HoIr (space group #221) was studied in revPBE+D3 (remark: 4f moments left out), where its m_spin(Ir) equals 0.00 μB.

In experiments on CeVO4 (I41/amd), the bulk modulus is 112 GPa (powder, high-pressure XRD). cerium(III) vanadate (space group #141) was studied in HSE06, Reuss's bound, as under hydrostatic pressure, where its incompressibility equals 112 GPa.

wurtz-stannite AgCd2GaS4 was studied in r²SCAN, where its ΔE_f equals -0.7 eV per atom.

Experiment gives BPO4 (I-4) a refractive index of 1.597 (high-cristobalite type, at 589 nm, mean index) and a size of the birefringence of 0.0052 (at 1014 nm). cristobalite-type BPO4 (space group I-4) (on the r2SCAN structure) was studied in PBEsol (remark: on the structure from r²SCAN, of the electrons alone, at long wavelengths), where its refractive index equals 1.63 and its birefringence magnitude equals 0.00795.

Within PBEsol, Pb4(BO3)2(SO4) (space group #14) is found to have a ΔE_f of -1.7 eV per atom.

TiFe (space group Pm-3m) was studied in RPBE, where its incompressibility equals 181 GPa.

Within vdW-DF3-opt2, HoRh (space group Pm-3m) (remark: 4f moments left out) is found to have a total magnetic moment per atom of 0.0 μB/atom.

As measured, K2Au2SnS4 (P-1) has a band gap of 2.78 eV. K2Au2SnS4 (space group #2) (using the r2SCAN-rVV10 relaxed structure) was studied in HSE06 with spin-orbit coupling, where its theoretical bandgap equals 2.6 eV.

Within PBE0, dipotassium sulfate (space group #62) is found to have an incompressibility of 29 GPa.

Experimentally, CdTe (F-43m) has a shear modulus of 14 GPa (polycrystal, 298 K), a Young's modulus of 36.52 GPa (cubic), a Poisson's ratio of 0.4, a C11 of 53.5 GPa (300 K) and a C12 of 36.5 GPa (zinc blende). zinc-blende CdTe (space group F-43m) was studied in BLYP, where its G_iso equals 13.1 GPa, its effective isotropic Young modulus Y equals 34.1 GPa, its isotropic transverse contraction ratio equals 0.305, its c11 equals 40.2 GPa, its c12 equals 23.7 GPa and its c13 equals 23.7 GPa.

Within r²SCAN, α-lithium zinc orthophosphate (using the r2SCAN-rVV10 relaxed structure) is found to have an optical dielectric constant of 2.59.

Experiment gives CdSiO3 (P21/c) a formation enthalpy of -1189 kJ/mol (monoclinic, 298 K). monoclinic cadmium metasilicate was studied in PBE+D3, where its ΔE_f equals -2.2 eV per atom.

Experiment gives KClO3 (P21/m) a formation enthalpy of -397.7 kJ/mol, or -0.8244 eV/atom (298.15 K, National Bureau of Standards evaluation of thermochemical measurements). monoclinic potassium chlorate(V) (space group #11) was studied in r²SCAN0, where its ΔE_f equals -0.8 eV per atom.

In experiments on NdIr2 (Fd-3m), a = 7.605 Å (diffraction). C15 NdIr2 was studied in BEEF-vdW, where its a equals 7.718 Å.

Within revPBE+D3, perovskite potassium trifluorocuprate(II) (space group #140) (remark: the highest of several in any direction) is found to have a zone-center LO phonon frequency of 468 cm^-1.

Experiment gives TiAu (P4/nmm) a = 3.33 Å (TiCu type (B11), room-temperature phase). B11 TiAu (space group #129) was studied in HSE06, where its a equals 3.272 Å and its c-axis lattice parameter equals 6.229 Å.

In the lab, Fe2MnSi (Fm-3m) shows a = 5.59 Å (diffraction). Within vdW-DF2, Fe2MnSi (space group Fm-3m) is found to have an a of 5.696 Å.

As measured, Cr2N (P-31m) has a band gap of 0 eV (metallic, no gap). Within r²SCANh, chromium heminitride (space group #162) is found to have a theoretical bandgap of 0.0 eV.

As measured, UN (Fm-3m) has an ordered moment of 0.75 μB (rocksalt, for U, neutron diffraction). UN (space group Fm-3m) was studied in r²SCAN0, where its m_spin(U) equals 1.78 μB.

As measured, SrCl2 (Fm-3m) has a volume of 28.23 Å³/atom (diffraction). Within vdW-DF2, fluorite-type SrCl2 (space group Fm-3m) is found to have a mean atomic volume of 30 A^3/atom.

When V2GeC (P63/mmc) is measured, a = 3.003 Å (powder, X-ray diffraction). V2GeC (space group #194) was studied in optB88-vdW, where its a equals 3.017 Å and its c-axis lattice parameter equals 12.105 Å.

Experiment gives MnS (F-43m) a formation enthalpy of -47.6 kcal/mol (β, sphalerite, 298 K). Within r²SCAN0, β-MnS (space group F-43m) is found to have a ΔE_f of -1.4 eV per atom.

helvine (Be3Mn4Si3O12S) was studied in rev-vdW-DF2, where its c33 equals 158 GPa, its c44 equals 51.0 GPa and its c66 equals 51.0 GPa.

ε-tellurium(IV) iodide was studied in LAK, where its mean atomic volume equals 46 A^3/atom.

Li3NiCoMnO6 (space group #5) was studied in HSE06, where its m_spin(Ni) equals 1.68 μB and its m_spin(Mn) equals 2.64 μB.

When Cu2MnAl (Fm-3m) is measured, the volume is 13.17 Å³/atom (diffraction). Within SCAN, Cu2MnAl Heusler alloy (space group #225) is found to have a mean atomic volume of 13 A^3/atom.

Within PBE+D3, YNiAl (space group #189) is found to have a mean atomic volume of 18 A^3/atom.

Experimentally, ZrO2 (P21/c) has a shear modulus of 96.5 GPa (monoclinic), a Young's modulus of 244 GPa (powder, compiled measurements extrapolated to zero porosity) and a Poisson's ratio of 0.3 (monoclinic, ceramic). Within optB88-vdW, baddeleyite (zirconium(IV) oxide) is found to have a G_iso of 87.8 GPa, an effective isotropic Young modulus Y of 225 GPa, an isotropic transverse contraction ratio of 0.282, a c11 of 296 GPa, a c12 of 164 GPa and a c13 of 78.2 GPa.

In experiments on NaInO2 (R-3m), c = 16.39 Å (α-NaFeO2 type, single crystal, X-ray diffraction). sodium indate (space group #166) was studied in PBEsol, where its c-axis lattice parameter equals 16.394 Å.

Within B3LYP, disodium trititanate (space group #11) (remark: without LO-TO splitting) is found to have a highest phonon wavenumber at q = 0 (without LO–TO splitting) of 914 cm^-1.

Within r²SCAN+rVV10, C15 HfZn2 is found to have a ΔE_f of -0.3 eV per atom.

When Tl4CdI6 (P4/mnc) is measured, the band gap is 2.8 eV (direct). Within G0W0@PBE, Tl4CdI6 (space group #128) (using the r2SCAN-rVV10 relaxed structure) is found to have a theoretical bandgap of 3.0 eV.